Computed values

Cl substituting for Se in Sn2S3Se (P2/m) (1 in 4) was studied in RPBE+D3 (remark: doubtful: it includes the strain energy of another functional's geometry), where its substitution energy equals -0.49 eV.
A Si_Ti[0] center (next to 8 Si and 4 V) in VTaTi2Si4 (No. 25) (32-atom cell, from the pure elements) was studied in GGA-PBE, where its formation energy equals 2.03 eV.
A sheet of InGaSe2 (P63mc) (2 layers) was studied in LDA (remark: doubtful), where its ionization energy equals 5.54 eV.
SnNbS2Se2 (No. 8) was studied in MACE-MPA-0 (machine-learned potential) (remark: doubtful: it includes the strain energy of another functional's geometry), where its formation energy equals -0.57 eV per atom.
Al2ScGaO6 (No. 146) was studied in RPBE, where its hole mass (harmonic mean over directions) equals 1.696 m_e.
A (001) thin film of manganese monophosphide (about 9 Å thick) was studied in GGA-PBEsol (remark: doubtful: a missing or small moment may come from starting with too little spin, or none), where its work function equals 5.06 eV.
In experiments on Ce2O2Te (I4/mmm), the volume is 21.38 Å³/atom (diffraction). Within PBE+D3(BJ), cerium oxytelluride (No. 139) is found to have a volume of 20.3 Å³ per atom.
A neutral S vacancy (site 1 of 2) in a sheet of W4S3O5 (36-atom cell) was studied in PBEsol0, where its computed widest gap near the Fermi level equals 2.136 eV and its computed gap between filled and empty levels equals 2.136 eV.
A Va_P[0] center in a sheet of WCu2P2Cl2 (28-atom cell) was studied in GGA-PBEsol (remark: doubtful), where its work function equals 4.10 eV.
The (11-20) surface of InAlGaP3 (No. 156) (9.9 Å film) was studied in PBEsol+D3(BJ), where its ionization energy equals 5.39 eV.
A 2D slab of GeSb2Se4 (No. 160) (1 layer) was studied in LDA (remark: doubtful), where its ionization energy equals 5.76 eV.
The (10-10) surface of Ge3Si (No. 186) (10.3 Å film, hydrogen-capped) was studied in GGA-PBEsol, where its electron affinity equals 3.69 eV.
Cl substituting for N in Ti3CN2 (P-3m1) (1 in 8) was studied in LDA, where its density of states within about 0.4 eV of the Fermi level equals 0.389 states/eV per atom.
Experiment gives MnPS3 (C2/m) an ordered moment of 4.43 μB (monoclinic layered, antiferromagnetic, for Mn, neutron powder diffraction). Within rVV10, manganese thiophosphate (No. 12) (remark: not the ground state) is found to have a largest spin moment on one atom of 4.258 μB.
Zr3Hf2N5 (No. 71) was studied in PET-OMat-S (machine-learned potential) (remark: without LO-TO splitting), where its highest zone-center phonon equals 502 cm⁻¹.
A (0001) thin film of Ag3Au (about 10 Å thick, with In for the outermost Ag) was studied in GGA-PBEsol, where its work function equals 4.19 eV.